We ran a learned potential, at 300 K with vibrations, on a structure that the potential relaxed and DFT didn't on MgBF5 (C2/c) and found that its volume at 300 K from a machine-learned potential including vibrational effects is 11.81 Å^3/atom.
Measurements on SrCeN2 (R-3m) find a volume of 17.00 Å³/atom (diffraction). When SrCeN2 (R-3m) is calculated with a learned potential, at 300 K with vibrations, on a structure that the potential relaxed and DFT didn't, the volume at 300 K from a machine-learned potential including vibrational effects is 17.02 Å^3/atom.
When Hf3ZrN4 (Pm-3m) is calculated with a learned potential, at 300 K with vibrations, on a structure that the potential relaxed and DFT didn't, the volume at 300 K from a machine-learned potential including vibrational effects is 11.71 Å^3/atom.
We ran a learned potential, at 300 K with vibrations, on a structure that the potential relaxed and DFT didn't on Cd2SnSiP4 (I-4) and found that its volume at 300 K from a machine-learned potential including vibrational effects is 22.99 Å^3/atom.
When LiNbO3-type magnesium metastannate is calculated with a learned potential, at 300 K with vibrations, on a structure that the potential relaxed and DFT didn't, the volume at 300 K from a machine-learned potential including vibrational effects is 11.02 Å^3/atom.
When Al2GeTe (I-42d) is calculated with a learned potential, at 300 K with vibrations, on a structure that the potential relaxed and DFT didn't, the volume at 300 K from a machine-learned potential including vibrational effects is 26.47 Å^3/atom.
As measured, B2O3 (P3121) has a volume of 9.05 Å³/atom (diffraction). When diboron trioxide-I is calculated with a learned potential, at 300 K with vibrations, on a structure that the potential relaxed and DFT didn't, the volume at 300 K from a machine-learned potential including vibrational effects is 9.07 Å^3/atom.
When orthorhombic magnesium silicon nitride is calculated with a learned potential, at 300 K with vibrations, on a structure that the potential relaxed and DFT didn't, the volume at 300 K from a machine-learned potential including vibrational effects is 10.63 Å^3/atom.